Simulation summary

InGa$_{2}$P$_{3}$ (P3m1, No. 156) by B3LYP → theoretical direct gap E$_{g}$,dir 2.125 eV
LiInPCl (R3m, No. 160), under 8 GPa by PBE+D3(BJ) → theoretical direct gap E$_{g}$,dir 1.299 eV
TiWO$_{5}$ (I4mm, No. 107), under 6 GPa by DFT-LDA → theoretical direct gap E$_{g}$,dir 0.718 eV
Cs$_{3}$Sb (caesium antimonide) (P6$_{3}$/mmc, No. 194) by HSE06@PBE → theoretical direct gap E$_{g}$,dir 0.798 eV; vs experimental value: Cs3Sb (alloy, Fd-3m): band gap 1.6 eV (300 K)
h-boron nitride (P6$_{3}$/mmc, No. 194), under uniaxial strain of +1.5% in the [0001] direction by non-SCC DFTB+LJ (tight binding) → theoretical direct gap E$_{g}$,dir 3.460 eV; vs experimental value: BN (hexagonal (layered), P63/mmc): smallest direct gap 6.42 eV (film, 300 K, photocurrent excitation spectroscopy)
In2B3N3P2 (Cm) by DFT (r2SCAN) → theoretical direct gap E$_{g}$,dir 1.058 eV
SnPtS$_{4}$ (P3m1, No. 156), +1.6% (0001) biaxial strain by GW (G0W0 from LDA) → theoretical direct gap E$_{g}$,dir 1.976 eV
MoO$_{3}$ (molybdic oxide) (Ama2, No. 40) by DFT (PBE) → theoretical direct gap E$_{g}$,dir 3.218 eV; vs experimental value: MoO3 (orthorhombic alpha-MoO3, Pnma): smallest direct gap 3.2 eV (nanostructure, diffuse reflectance spectroscopy)
ordered In$_{0.5}$Al$_{0.5}$N (P3m1, No. 156), under uniaxial strain of +2.25% in the [1$\bar{1}$00] direction by GW (G0W0 from PBE) → theoretical direct gap E$_{g}$,dir 1.749 eV; vs experimental value: In0.5Al0.5N (alloy, wurtzite, P63mc): optical gap 2.56 eV (film, sputtered on sapphire, degenerate n-type 10^20-10^21 cm-3, Burstein-Moss shifted)
Y$_{3}$Au$_{3}$Sb$_{4}$ (I$\bar{4}$3d, No. 220), -2.4% (001) biaxial strain by r2SCAN+rVV10 → theoretical direct gap E$_{g}$,dir 0.830 eV
beta-bismuth monoiodide (C2/m, No. 12) by revPBE+D3 → theoretical direct gap E$_{g}$,dir 0.681 eV; vs experimental value: band gap 0.12 eV (at 316 K, by angle-resolved photoemission, on a single crystal)
trigonal selenium (P3$_{1}$21, No. 152) by PBE+D3(BJ) (remark: doubtful: it relaxed to a cell whose proportions differ from the given one's by over 8%) → theoretical direct gap E$_{g}$,dir 0.500 eV; vs experimental value: smallest direct gap 1.95 eV (at an unstated temperature)
ordered Sn$_{0.25}$Ge$_{0.75}$O$_{2}$ (Immm, No. 71), uniaxial [010] strain of +2.4%, laterally clamped by HSE06@PBE → theoretical direct gap E$_{g}$,dir 2.723 eV
Pb$_{3}$HfTi$_{2}$O$_{9}$ (Pmm2, No. 25) by PW91 → theoretical direct gap E$_{g}$,dir 2.403 eV
HfPtS$_{2}$Se$_{2}$ (Pm, No. 6), under uniaxial strain of -2% in the [010] direction by DFT (PBEsol) → theoretical direct gap E$_{g}$,dir 0.505 eV
baddeleyite-type titania by GW (G0W0 from PBE) → theoretical direct gap E$_{g}$,dir 3.634 eV; vs experimental value: TiO2 (anatase, I41/amd): smallest direct gap 3.5 eV